First-principles data

Bi2 C2 K1 Na2 O13 Rb1 Si2 (P1)
functional: HSE06
calculated least direct gap: 5.37 eV

α-Sr₃(PO₄)₂
functional: HSE06
calculated least direct gap: 7.61 eV
calculated band gap with spin-orbit coupling: 7.43 eV

Al2 La1 N3 (Cmc2₁)
functional: HSE06
calculated least direct gap: 2.94 eV

Al2 Ca2 O9 Sn2 (Pbcn)
functional: HSE06
calculated least direct gap: 4.89 eV
calculated band gap with spin-orbit coupling: 4.89 eV
density: 4.64 g/cm³
energy above competing phases: -22 meV/atom

Ba3 Bi2 O8 (R-3m)
functional: HSE06
calculated least direct gap: 2.93 eV

Li2GeSe3 (Cmc21)
functional: HSE06
calculated least direct gap: 2.89 eV

Ba1 Cl1 H3 Mg1 (Pnma)
functional: r2SCAN0
calculated least direct gap: 5.08 eV
density: 3.05 g/cm³
energy above competing phases: 91 meV/atom

As2 Be2 Mn1 (P-3m1)
functional: HSE06
calculated least direct gap: 1.90 eV

Be1 Br6 Pt1 (P1)
functional: HSE06
calculated least direct gap: 2.30 eV
calculated band gap with spin-orbit coupling: 2.12 eV

pucherite (BiVO₄)
functional: HSE06
calculated least direct gap: 3.73 eV

Ca1 Li3 N4 P1 Sr1 (P2₁)
functional: HSE06
calculated least direct gap: 3.75 eV
calculated band gap with spin-orbit coupling: 3.69 eV

Bi1 Lu1 O4 (Cmmm)
functional: HSE06
calculated least direct gap: 1.60 eV

Ge1 O6 Sn2 (P4₂/mnm)
functional: HSE06
calculated least direct gap: 3.03 eV
calculated band gap with spin-orbit coupling: 3.03 eV
density: 6.78 g/cm³
energy above competing phases: 29 meV/atom

Ga2 O7 Si2 (P2₁/c)
functional: HSE06
calculated least direct gap: 5.86 eV

VO₂F·H₂O (Pc)
functional: HSE06
calculated least direct gap: 3.64 eV

Lu1 O6 Ta1 Yb2 (P2₁/c)
functional: r2SCAN
calculated least direct gap: 0.56 eV

Hf3 Ni3 Sb4 (I-43d)
functional: HSE06
calculated least direct gap: 0.98 eV
calculated band gap with spin-orbit coupling: 0.71 eV

Mg1 O2 Sr2 Te1 (P4/mmm)
functional: HSE06
calculated least direct gap: 2.49 eV
calculated band gap with spin-orbit coupling: 2.21 eV

O3-NaRhO₂ (R-3m)
functional: HSE06
calculated least direct gap: 3.37 eV
density: 6.13 g/cm³
energy above competing phases: -152 meV/atom
expt.: band gap 1.8 eV (298 K, UV-vis diffuse reflectance)

Ga3 I1 O8 (Cmmm)
functional: optB86b-vdW
calculated least direct gap: 0.40 eV

B2 O6 Zn3 (Pnnm)
functional: HSE06
calculated least direct gap: 4.80 eV

CuAlTe2 (Pmc21)
functional: HSE06
calculated least direct gap: 1.72 eV
density: 5.19 g/cm³
energy above competing phases: 11 meV/atom
expt.: CuAlTe2 (I-42d): band gap 2.06 eV; CuAlTe2 (chalcopyrite, I-42d): density 5.5 g/cm³

Al1 La1 O6 Sr1 V1 (I-4m2)
functional: r2SCAN+U
calculated least direct gap: 0.93 eV

AgAu2TaTe4 (P4/n)
functional: r2SCAN+rVV10
calculated least direct gap: 0.62 eV

Al1 P1 Se4 Si1 Zn2 (I-4)
functional: HSE06
calculated least direct gap: 2.52 eV
calculated band gap with spin-orbit coupling: 2.44 eV

K6Li3Al3Sb2As4 (Ibam)
functional: HSE06
calculated least direct gap: 2.05 eV
calculated band gap with spin-orbit coupling: 1.94 eV

Al1 Ga3 N4 (Pm)
functional: HSE06
calculated least direct gap: 3.72 eV
calculated band gap with spin-orbit coupling: 3.72 eV
expt.: Al0.25Ga0.75N (alloy): optical gap 4.2 eV (film, nanostructure, 10 K, approximate absorption edge, waveguide layer in GaN quantum dot heterostructure, photoluminescence excitation); Al1 Ga3 N4 (alloy, P63mc): band gap 3.95 eV (film, 106 nm, 300 K, spectroscopic ellipsometry)

Ca3 O12 Si3 Y2 (Ia-3d)
functional: HSE06
calculated least direct gap: 5.67 eV

SnGe3Se4 (Pm)
functional: HSE06
calculated least direct gap: 1.41 eV
calculated band gap with spin-orbit coupling: 1.14 eV

Sm₄(HO₂)(SeO₃)₄(OH)₃·4H₂O (P1)
functional: HSE06
remark: 4f levels left out
calculated least direct gap: 5.63 eV
calculated band gap with spin-orbit coupling: 5.55 eV

Sc2Si9C9O4 (P3m1)
functional: HSE06
calculated least direct gap: 3.08 eV

KSrCaNF2 (P21/m)
functional: HSE06
calculated least direct gap: 2.54 eV
calculated band gap with spin-orbit coupling: 2.51 eV